YMoN3 (No. 161) by HSE06 => calculated least direct gap 2.37 eV
Be2SeS (No. 160) by HSE06 => calculated least direct gap 4.76 eV
CuIn3P2S2 (No. 115) by HSE06 => calculated least direct gap 1.06 eV
ScAl2CON (No. 160) by HSE06 => calculated least direct gap 3.35 eV
ZnMoO4 (P2/c) by r2SCAN+U => calculated least direct gap 2.64 eV [experiment: optical gap 3.17 eV (at an unstated temperature, by optical absorption, on a powder of microcrystals)]
In3AlN4 (No. 121) by HSE06 => calculated least direct gap 1.48 eV
Ba2NiWO6 (No. 225) by HSE06 => calculated least direct gap 4.63 eV [experiment: band gap 3.2 eV (powder, UV-visible diffuse reflectance)]
Na8Al6Si6O25 (No. 195) by HSE06 => calculated least direct gap 2.62 eV, density 2.14 g/cm³, energy above competing phases 52 meV/atom
Ag2HgSiSeS3 (No. 8) by HSE06 => calculated least direct gap 1.54 eV, density 5.50 g/cm³, energy above competing phases 26 meV/atom
K3TeCl (No. 62) by r2SCAN+rVV10 => calculated least direct gap 2.41 eV
Na2Al2TeS3 (No. 42) by HSE06 => calculated least direct gap 3.86 eV
LiAgF2 (R-3m) by HSE06 => calculated least direct gap 5.02 eV
BiScSe3 (No. 11) by HSE06 => calculated least direct gap 1.83 eV, calculated band gap with spin-orbit coupling 0.75 eV
HfZrSeS5 (No. 6) by HSE06 => calculated least direct gap 1.88 eV, calculated band gap with spin-orbit coupling 1.75 eV
CaSbS2Br (No. 12) by HSE06 => calculated least direct gap 2.39 eV
Cs3AlTe3 (No. 14) by HSE06 => calculated least direct gap 3.15 eV